Calculated properties

[PBE] Zn₃S₂Se (R3, No. 146) (remark: doubtful: it includes the strain energy of another functional's geometry): enthalpy of formation = -0.8 eV atom⁻¹
[r2SCAN+D4] ordered Cd₀.₃₇₅Zn₀.₆₂₅S (P3m1, No. 156): hole effective mass (harmonic mean over directions) = 0.638 mₑ
[optB88-vdW] TaW₂ReSe₈ (Pmm2, No. 25): density of electronic states g(E) within roughly 0.4 eV on either side of the Fermi level = 0.382 states/eV per atom
[PBE] ordered ZnSn₀.₅Si₀.₅O₃ (R3, No. 146), -2.4% biaxial strain in the (0001) plane (remark: doubtful): hole effective mass (harmonic mean over directions) = 1.785 mₑ
[Stillinger-Weber (force field)] ordered Hg₀.₅Zn₀.₅Te (P3m1, No. 156): atomic volume = 31 Å³ per atom
[r2SCAN] delafossite CuInO2 (R-3m), +1.6% biaxial strain in the (11-20) plane: min. optical phonon freq. at Γ (imag. as negative) = 123.5 cm^-1
[PBEsol] La2MnAlO6 (P4/mmm): atomic volume = 11 Å³ per atom
[revPBE] ordered W₀.₅Mo₀.₅O₃ (P4cc, No. 103), -1% biaxial strain in the (110) plane (remark: doubtful): electron effective mass = 0.24 mₑ
[PBE] CaGa2Al2 (C2/m), on the lattice of SrGa2Al2 (remark: doubtful): density of electronic states g(E) within roughly 0.2 eV on either side of the Fermi level = 0.257 states/eV per atom
[LDA] C11b Ti₂Pd: density of electronic states g(E) within roughly 0.2 eV on either side of the Fermi level = 0.605 states/eV per atom, mean Fermi speed = 4.210 10⁵ m/s
[PBE] BVC₂ (R3m, No. 160): computed energy gap = 0.0 eV
[GW (G₀W₀@PBE)] aluminum nitride (AlN) (F4̄3m, No. 216): computed smallest direct gap = 5.589 eV; vs experimental value: AlN (F-43m): smallest direct gap = 5.93 eV (film, spectroscopic ellipsometry)
[PBEsol] rock-salt scandium mononitride, -1% biaxial strain in the (001) plane: density of electronic states g(E) within roughly 0.2 eV on either side of the Fermi level = 0.031 states/eV per atom, E_strain = 3.709 meV atom⁻¹, mean in-plane stress σ∥ (positive = tensile) = -5.172 GPa
[PBEsol] CaSnO3 (R-3), +1% uniaxial strain along [0001], other dimensions held: computed smallest direct gap = 3.299 eV
[revPBE] Ni₃Sn₃Sb (Cm, No. 8): density of electronic states g(E) within roughly 0.2 eV on either side of the Fermi level = 0.456 states/eV per atom
[PBEsol] L10 PdZn (P4/mmm, No. 123), -1% uniaxial strain along [100]: density of electronic states g(E) within roughly 0.2 eV on either side of the Fermi level = 0.211 states/eV per atom, mean Fermi speed = 11.04 10⁵ m/s, E_strain = 0.798 meV atom⁻¹, applied uniaxial stress (σ > 0 for tension) = -1.637 GPa
[SevenNet-0 (machine-learned potential)] gamma-Si3N4 (Fd-3m): atomic volume = 8 Å³ per atom; vs experimental value: Si3N4 (P63/m): volume = 10.39 Å³/atom (150 K, diffraction)
[TPSS] AgCuAs₂S₂ (Pmn2₁, No. 31), -3% biaxial strain in the (010) plane: density of electronic states g(E) within roughly 0.4 eV on either side of the Fermi level = 0.070 states/eV per atom
[r2SCAN+D3(BJ)] SbAlNP (P3m1, No. 156) (remark: doubtful): density of electronic states g(E) within roughly 0.2 eV on either side of the Fermi level = 0.048 states/eV per atom
[Tersoff (force field)] alpha-quartz SiO2 (P3221), +1% biaxial strain in the (0001) plane, other dimensions held: E_strain = 1.356 meV atom⁻¹, mean in-plane stress σ∥ (positive = tensile) = 1.605 GPa
[GLLB-SC] sanmartinite (zinc tungstate), +1.5% uniaxial strain along [100]: computed smallest direct gap = 4.838 eV
[LDA] ZrNbN2 (P-6m2), +1.5% biaxial strain in the (0001) plane: atomic volume = 11 Å³ per atom
[PBEsol] RhMg (Pm3̄m, No. 221), on the lattice of RhAl: density of electronic states g(E) within roughly 0.2 eV on either side of the Fermi level = 0.550 states/eV per atom
[PET-MAD-S 1.6 (machine-learned potential)] MoTaAs3 (C2/m), -1% uniaxial strain along [100]: atomic volume = 18 Å³ per atom